DFT results

When PbSiCl6 (No. 149) (shear strain of +2.25% between the [11-20] and [0001] directions) is calculated with HSE06@PBE, the calculated minimum direct band gap is 4.755 eV.

We ran HSE06 hybrid DFT on GaAl2PAs2 (P3m1) (-3.6% biaxial strain in the (0001) plane) and found that its calculated minimum direct band gap is 2.484 eV.

When wurtzite SiC is calculated with GW (G0W0@PBE), the calculated minimum direct band gap is 4.994 eV. In the lab, SiC (3C, F-43m) shows a smallest direct gap of 5.8 eV (X5v-X1c critical point transition, assigned with band calculation, reflectivity).

When a sheet of SnSSe (+1.2% biaxial strain in its plane) is calculated with HSE06@PBE, the calculated minimum direct band gap is 2.158 eV.

When BiGa2N3 (Imm2) is calculated with GGA-PBE (remark: doubtful: the gap is so narrow that the bands may be crossed or inverted), the calculated minimum direct band gap is 0.310 eV.

We ran GGA-PBEsol on ScZnInO4 (No. 160) and found that its calculated minimum direct band gap is 1.795 eV.

When CaMgFeH6 (F-43m) (+0.75% biaxial strain in the (110) plane) is calculated with DFT-LDA, the calculated minimum direct band gap is 1.464 eV.

When rock-salt NaBr ((111)-plane biaxial strain: -0.75%) is calculated with PBEsol+SOC, the calculated minimum direct band gap is 3.770 eV. Measurements on unstrained NaBr (NaCl structure, Fm-3m) find a band gap of 7.5 eV (approximate value).

We ran GGA-PBE on Cd8S4Se3Te (Pm) (+2% uniaxial strain along [001]) (remark: doubtful: the gap is so narrow that the bands may be crossed or inverted) and found that its calculated minimum direct band gap is 0.113 eV.

We ran GLLB-SC on ordered LiCl0.8Br0.2 (No. 71) ((010)-plane biaxial strain: +1.2%) and found that its calculated minimum direct band gap is 9.244 eV.

When TiWO5 (No. 31) (shear strain of +6.75% between the [010] and [001] directions) is calculated with r2SCAN meta-GGA, the calculated minimum direct band gap is 1.799 eV.

When GeSi3O8 (C2) (+2.4% biaxial strain in the (001) plane) is calculated with HSE06@PBE, the calculated minimum direct band gap is 6.750 eV.

When ZrC (No. 216) (same cell size and shape as SnC) is calculated with r2SCAN+rVV10, the calculated minimum direct band gap is 0.740 eV.

When zinc-blende AlP (No. 216) (same cell size and shape as GaP) is calculated with GW (G0W0@LDA), the calculated minimum direct band gap is 4.159 eV. When unstrained AlP (zincblende, F-43m) is measured, the smallest direct gap is 3.62 eV (300 K, excitonic gap, photoluminescence).

When Bi4SSeTe4 (C2/m) (at 4 GPa) is calculated with HSE06 hybrid DFT, the calculated minimum direct band gap is 0.217 eV.

When SrCd2P2 (No. 164) (at 6 GPa) is calculated with DFT-LDA, the calculated minimum direct band gap is 0.954 eV. When SrCd2P2 (P-3m1) is measured, the band gap is 1.29 eV (a direct gap, at 298 K, by photoluminescence, on a powder).

When SiGeN2O (P21) is calculated with WC, the calculated minimum direct band gap is 3.904 eV.

When ordered K0.5Li0.5TaO3 (No. 5) (+2% biaxial strain in (010), no Poisson relaxation) is calculated with r2SCAN meta-GGA, the calculated minimum direct band gap is 4.807 eV.

When γ-Ge3N4 (No. 227) (under uniaxial strain of +3% in the [001] direction, other dimensions fixed) is calculated with HSE06@PBE, the calculated minimum direct band gap is 2.948 eV.

When BaPbZr2O6 (No. 25) (uniaxial strain ∥ [001]: -0.8%) is calculated with LAK, the calculated minimum direct band gap is 4.275 eV.

When SiO2 (P6222) is calculated with r2SCAN meta-GGA, the calculated minimum direct band gap is 6.225 eV. In the lab, SiO2 (P42/mnm) shows an optical gap of 8.75 eV (single crystal, 290 K, optical absorption threshold).

When ordered In0.375Ga0.625N (No. 6) is calculated with HSE06@PBE, the calculated minimum direct band gap is 1.901 eV.

We ran r2SCAN meta-GGA on cubic PbTiO3 (Pm-3m) and found that its calculated minimum direct band gap is 1.977 eV.

When WMoSe4 (P-6m2) (-0.75% uniaxial strain along [0001]) is calculated with GFN1-xTB (tight binding), the calculated minimum direct band gap is 1.285 eV. Experiment gives unstrained WMoSe4 (alloy, P63/mmc) a smallest direct gap of 1.56 eV (optical absorption at room temperature).